r2SCAN meta-GGA run on NbFe₄Ga (F4̄3m) finished: shear modulus μ = 87.2 GPa, modulus of elasticity in tension = 221 GPa, lateral contraction ratio ν = 0.27, ρ_calc = 8.17 g/cm^3, incompressibility K = 159 GPa, universal elastic anisotropy (A_U) = 0.23
r²SCAN+U run on BaCaCo₂F₈ (P1̄) finished: shear modulus μ = 25.8 GPa, modulus of elasticity in tension = 67.5 GPa, lateral contraction ratio ν = 0.31, ρ_calc = 4.20 g/cm^3, incompressibility K = 57.9 GPa, universal elastic anisotropy (A_U) = 0.85
r2SCAN meta-GGA run on Sr₆CaZr(BO₃)₆ (R3̄) finished: shear modulus μ = 42.1 GPa, modulus of elasticity in tension = 104 GPa, lateral contraction ratio ν = 0.24, ρ_calc = 4.11 g/cm^3, incompressibility K = 65.4 GPa, universal elastic anisotropy (A_U) = 0.30
r2SCAN meta-GGA run on ScAl(BO3)2 (R-3) finished: shear modulus μ = 112 GPa, modulus of elasticity in tension = 284 GPa, lateral contraction ratio ν = 0.26, ρ_calc = 3.53 g/cm^3, incompressibility K = 194 GPa, universal elastic anisotropy (A_U) = 0.75
r²SCAN+rVV10 run on Y₅Se₅S₂ (C2/m) finished: shear modulus μ = 37.7 GPa, modulus of elasticity in tension = 97.0 GPa, lateral contraction ratio ν = 0.29, ρ_calc = 5.05 g/cm^3, incompressibility K = 75.5 GPa, universal elastic anisotropy (A_U) = 0.38
r2SCAN meta-GGA run on SrHgO₂ (R3̄m) finished: shear modulus μ = 13.8 GPa, modulus of elasticity in tension = 38.7 GPa, lateral contraction ratio ν = 0.40, ρ_calc = 6.58 g/cm^3, incompressibility K = 56.4 GPa, universal elastic anisotropy (A_U) = 9.7
r2SCAN meta-GGA run on Al₂O₃ (P3̄1c) finished: shear modulus μ = 140 GPa, modulus of elasticity in tension = 344 GPa, lateral contraction ratio ν = 0.23, ρ_calc = 3.78 g/cm^3, incompressibility K = 206 GPa, universal elastic anisotropy (A_U) = 0.52 [measured: Al2O3 (R-3c): shear modulus 163.2 GPa (295 K, Voigt-Reuss-Hill average of measured elastic constants); Al2O3 (phase not stated): Young's modulus 380 GPa (fiber), density 3.9 g/cm³ (fiber), bulk modulus 257 GPa (ceramic, high purity); Al2O3 (α, R-3c): Poisson's ratio 0.22]
r2SCAN meta-GGA run on BaPd(PO₄)₂ (R3̄) finished: shear modulus μ = 47.6 GPa, modulus of elasticity in tension = 116 GPa, lateral contraction ratio ν = 0.22, ρ_calc = 4.75 g/cm^3, incompressibility K = 64.4 GPa, universal elastic anisotropy (A_U) = 1.8